Q: What does r2SCANh give for PbBiVO5 (space group P-1)?
A: The theoretical smallest valence-to-conduction band gap at the same k-point is 3.889 eV.

Q: What does vdW-DF-cx give for LiZrPdAl (space group F-43m)?
A: The theoretical smallest valence-to-conduction band gap at the same k-point is 0.942 eV.

Task: estimate the DD-PBE0+SOC result for ordered BeSe0.4Te0.6 (space group I-4m2).
Answer: theoretical smallest valence-to-conduction band gap at the same k-point 2.574 eV

Q: What does vdW-DF2 give for manganese metagermanate ilmenite?
A: The theoretical smallest valence-to-conduction band gap at the same k-point is 0.609 eV.

Q: What does RS-DDH give for ordered MgS0.5Se0.5 (space group R-3m)?
A: The theoretical smallest valence-to-conduction band gap at the same k-point is 3.904 eV.

Task: estimate the rVV10 result for PH2F3 (space group Cmcm).
Answer: theoretical smallest valence-to-conduction band gap at the same k-point 6.224 eV

Task: estimate the GW (G0W0@HSE06) result for ordered Mg0.4Zn0.6O (space group Cm) (cell parameters taken from Cd2Zn3O5).
Answer: theoretical smallest valence-to-conduction band gap at the same k-point 3.536 eV
In experiments on Mg0.4Zn0.6O (alloy, wurtzite, P63mc), the optical gap is 4.35 eV (film, 298 K, direct-gap plot, excitonic edge, barrier layer, optical transmittance).

Q: What does DFT (LDA) give for lead diselenide (PbSe2) (space group Pa-3) (under biaxial strain of +2.4% in the (111) plane)?
A: The theoretical smallest valence-to-conduction band gap at the same k-point is 0.410 eV.

Q: What does DFT-HSE06 give for chalcostibite-type copper antimony diselenide?
A: The theoretical smallest valence-to-conduction band gap at the same k-point is 1.241 eV.

Task: estimate the BEEF-vdW result for ordered GeS0.4Se0.6 (space group I4/mmm).
Answer: theoretical smallest valence-to-conduction band gap at the same k-point 0.281 eV

Task: estimate the RS-DDH result for N2S3O2 (space group C2/c) (at 8 GPa).
Answer: theoretical smallest valence-to-conduction band gap at the same k-point 1.868 eV

Task: estimate the DFT-HSE06 result for Ga3AlB3N7 (space group R3m).
Answer: theoretical smallest valence-to-conduction band gap at the same k-point 4.663 eV

Q: What does DFT-HSE06 give for LuIn3GaN5 (space group R3m)?
A: The theoretical smallest valence-to-conduction band gap at the same k-point is 1.239 eV.

Task: estimate the DFT (LDA) result for RbCsZnO2 (space group I4mm).
Answer: theoretical smallest valence-to-conduction band gap at the same k-point 1.959 eV

Q: What does SCAN0 give for ordered BaS0.5Se0.5 (space group P4/mmm)?
A: The theoretical smallest valence-to-conduction band gap at the same k-point is 3.867 eV.

Q: What does r2SCAN+D3(BJ) give for wurtzite aluminum arsenide (space group P6_3mc)?
A: The theoretical smallest valence-to-conduction band gap at the same k-point is 2.296 eV.
Experiment gives AlAs (zincblende, F-43m) a smallest direct gap of 3.03 eV (300 K, excitonic gap, photoluminescence).

Task: estimate the DFT-HSE06 result for In4AsPSb2 (space group Cm) (+3.6% shear strain between [010] and [100]).
Answer: theoretical smallest valence-to-conduction band gap at the same k-point 0.278 eV, strain energy 2.783 meV/atom and shear stress τ 0.818 GPa

Q: What does v2-sregTM give for lithium triniobate (LiNb3O8) (space group Cm) (under 2 GPa pressure)?
A: The theoretical smallest valence-to-conduction band gap at the same k-point is 2.587 eV.
As measured, LiNb3O8 (P21/c) at ambient pressure has a band gap of 3.71 eV (powder, diffuse reflectance).

Q: What does DFT-HSE06 give for MgTlBiCl6 (space group P312)?
A: The theoretical smallest valence-to-conduction band gap at the same k-point is 4.586 eV.

Q: What does PBE0 give for In2Al2AsP3 (space group P-4m2)?
A: The theoretical smallest valence-to-conduction band gap at the same k-point is 2.983 eV.

Task: estimate the DFT-HSE06 result for ordered Mg0.5Zn0.5O (space group R3m) (under uniaxial strain of -3% in the [11-20] direction).
Answer: theoretical smallest valence-to-conduction band gap at the same k-point 3.330 eV
Measurements on Mg0.5Zn0.5O (alloy, P63mc) find a band gap of 4.5 eV (film).

Task: estimate the GW (G0W0@HSE06) result for Y2In2GaN5 (space group R-3m) (-0.75% biaxial strain in the (10-10) plane).
Answer: theoretical smallest valence-to-conduction band gap at the same k-point 2.451 eV

Q: What does DFT (LDA) give for BaScSiF (space group P4/nmm) (under biaxial strain of +1.5% in the (100) plane, other dimensions fixed)?
A: The theoretical smallest valence-to-conduction band gap at the same k-point is 0.464 eV.

Q: What does M06-SX give for GaAlPSb (space group R3m)?
A: The theoretical smallest valence-to-conduction band gap at the same k-point is 1.089 eV.